| Formula | Symmetry | Theory | Result | experimental value |
|---|---|---|---|---|
| ScMo2B6 | R-3m, #166 | r²SCAN | density 6.17 g/cm^3; E_coh per atom 6.43 eV per atom; density of states at the Fermi level 0.325 per eV per atom | - |
| Sr2BiH | P4/nmm, #129 | r²SCAN | computed Kane energy at the minimum direct band gap 4.61 eV; computed energy of the absorption threshold above the fundamental gap 0.44 eV | - |
| half-Heusler MgCuSb | - | PBEsol | mean atomic volume 19.5 Å³ per atom | volume = 19.55 Å³/atom (diffraction) |
| NaTl2GaSb2 | Ibam, #72 | r²SCAN+rVV10 | solar absorptance of a flat surface 49 %; plasmonic FOM (−Re ε/Im ε) at 555 nm 0.00; R(555 nm) 54 %; light transmittance τv of a layer of thickness 10 nm under daylight illumination 15 %; reflectivity difference ΔR between polarisations at λ = 555 nm 5 points; intermediate principal plasma energy normalized to the largest 0.96 | - |